{"formula": "double perovskite Ba2FeMoO6", "sg": "Fm-3m", "xc": "rSCAN", "density of states within about 0.2 eV of the Fermi level [states/eV per atom]": 0.184, "spin polarisation near the Fermi level [%]": -100, "largest spin moment on one atom [μB]": 3.884, "experiment": "ordered moment 4.1 μB (for Fe, give or take 0.1, at 10 K, by neutron diffraction, on a powder)"}
{"formula": "Mn2 V2 W1", "sg": "R-3m", "xc": "r²SCAN+SOC", "density of states within about 0.2 eV of the Fermi level [states/eV per atom]": 0.833}